Simulation summary

Experimentally, PbS (Fm-3m) has an electron affinity of 4.6 eV (300 K). When a (001)-oriented surface of galena (PbS) (Fm-3m, No. 225) (9.0 Å film) is calculated with PBE, the E$_{vac}$ − E$_{CBM}$ is 3.51 eV. Experiment gives BN (cubic, F-43m) an electron affinity of -0.3 eV. We ran PBEsol on the (110) surface of BN (F-43m) (7.6 Å film) and found that its E$_{vac}$ − E$_{CBM}$ is 4.27 eV. When substitutional vanadium on the Mo site in a sheet of MoSe$_{2}$ (14.3% V) is calculated with r²SCAN, the E$_{vac}$ − E$_{CBM}$ is 5.38 eV. We ran PBE on a (110) film of Si$_{2}$N$_{2}$O (about 9 Å thick, with As for the outermost N) and found that its E$_{vac}$ − E$_{CBM}$ is 4.58 eV. Experiment gives BaS (cubic, Fm-3m) an electron affinity of 0.84 eV (800 K). We ran r²SCAN on the (001) surface of rock-salt BaS (Fm-3m) (19.3 Å film) and found that its E$_{vac}$ − E$_{CBM}$ is 1.98 eV. When a sheet of W$_{2}$Se$_{3}$S (Cm, No. 8) (2 layers) is calculated with PBE+D3(BJ) (remark: doubtful), the E$_{vac}$ − E$_{CBM}$ is 4.10 eV. As measured, RbCl (Fm-3m) has an electron affinity of 0.5 eV (film, photoelectric yield with synchrotron radiation). When the (001) surface of rock-salt RbCl (Fm-3m) (16.3 Å film) is calculated with PBEsol, the E$_{vac}$ − E$_{CBM}$ is 1.26 eV. We ran PBE on PbSi$_{5}$C$_{6}$(10-10) (P31m, No. 157) (4.8 Å film) and found that its E$_{vac}$ − E$_{CBM}$ is 5.24 eV. We ran LDA on In$_{3}$PAs$_{2}$(010) (Imm2, No. 44) (6.3 Å film) and found that its E$_{vac}$ − E$_{CBM}$ is 4.83 eV. When a sheet of SnPbO$_{2}$ (P4/nmm, No. 129) (5 layers) is calculated with r²SCAN+D3(BJ) (remark: doubtful), the E$_{vac}$ − E$_{CBM}$ is 2.49 eV. We ran PBEsol on YSc$_{2}$N$_{3}$(10-10) (P-3m1, No. 164) (11.3 Å film) and found that its E$_{vac}$ − E$_{CBM}$ is 3.14 eV. We ran LDA on the (11-20) surface of Al2NP (P3m1) (5.2 Å film) and found that its E$_{vac}$ − E$_{CBM}$ is 4.09 eV. We ran PBEsol on MgGeN$_{2}$(11-20) (R3m, No. 160) (9.6 Å film) and found that its E$_{vac}$ − E$_{CBM}$ is 4.15 eV. We ran r²SCAN on VNbBi$_{2}$O$_{8}$(100) (I-4m2, No. 119) (11.1 Å film) and found that its E$_{vac}$ − E$_{CBM}$ is 4.63 eV. When BiLiO$_{3}$(11-20) (R-3c, No. 167) (10.9 Å film) is calculated with HSE06@PBE, the E$_{vac}$ − E$_{CBM}$ is 7.64 eV. We ran HSE03 on a sheet of HfZrS6 and found that its E$_{vac}$ − E$_{CBM}$ is 4.66 eV. We ran r²SCAN on a sheet of W2MoTeS2Se3 (remark: doubtful) and found that its E$_{vac}$ − E$_{CBM}$ is 4.03 eV. We ran HSE06@PBE on a sheet of ZrHfP$_{2}$I$_{2}$ (remark: doubtful: the step to a band edge, which was taken from another method's bands, may not hold here) and found that its E$_{vac}$ − E$_{CBM}$ is 3.90 eV. We ran HSE06 on PdSeS(100) (Pca2$_{1}$, No. 29) (5.8 Å film) and found that its E$_{vac}$ − E$_{CBM}$ is 4.52 eV. Measurements on CsI (Pm-3m) find an electron affinity of 0.1 eV. When CsCl-type CsI(110) (13.2 Å film) is calculated with PBE+rVV10L, the E$_{vac}$ − E$_{CBM}$ is 1.71 eV. We ran vdW-DF2 on Ge$_{2}$Si(100) (I-4m2, No. 119) (4.0 Å film, hydrogen-capped) and found that its E$_{vac}$ − E$_{CBM}$ is 3.30 eV. In experiments on InN (P63mc), the electron affinity is 5.8 eV (approximate value). When InN(11-20) (3.5 Å film) is calculated with PBEsol, the E$_{vac}$ − E$_{CBM}$ is 4.45 eV. When monoclinic KO$_{3}$Cl(010) (P2$_{1}$/m, No. 11) (11.2 Å film) is calculated with PBE+D3, the E$_{vac}$ − E$_{CBM}$ is 2.04 eV. We ran LDA on a (11-20) film of AlBN$_{2}$ (about 7 Å thick ({110} on the underlying cubic axes)) and found that its E$_{vac}$ − E$_{CBM}$ is 3.21 eV. When a sheet of Ge$_{10}$SiCP$_{12}$ is calculated with SCAN, the E$_{vac}$ − E$_{CBM}$ is 4.39 eV. When ZrHfO$_{4}$(010) (P2$_{1}$/m, No. 11) (5.4 Å film) is calculated with PBE, the E$_{vac}$ − E$_{CBM}$ is 2.50 eV. As measured, MgO (rocksalt, Fm-3m) has an electron affinity of 0.85 eV (300 K). We ran PBEsol on MgO(001) (10.5 Å film) and found that its E$_{vac}$ − E$_{CBM}$ is 1.61 eV. As measured, SiO2 (amorphous) has an electron affinity of 0.9 eV (300 K, approximate). We ran RPBE on the (001) surface of stishovite (SiO2) (P42/mnm) (5.4 Å film) and found that its E$_{vac}$ − E$_{CBM}$ is 3.52 eV. We ran PBEsol+D3(BJ) on a sheet of BiNaCl$_{4}$ and found that its E$_{vac}$ − E$_{CBM}$ is 4.77 eV. In the lab, PbSe (Fm-3m) shows an electron affinity of 4.2 eV. When the (110) surface of rock-salt PbSe (Fm-3m) (8.8 Å film) is calculated with HSE06, the E$_{vac}$ − E$_{CBM}$ is 3.37 eV. When a sheet of ScGe2SbSe5 (P3m1) (1 layer) is calculated with HSE06 (remark: doubtful), the E$_{vac}$ − E$_{CBM}$ is 5.36 eV. We ran SCAN on a sheet of GaIn$_{5}$Se$_{6}$ (remark: doubtful) and found that its E$_{vac}$ − E$_{CBM}$ is 4.12 eV.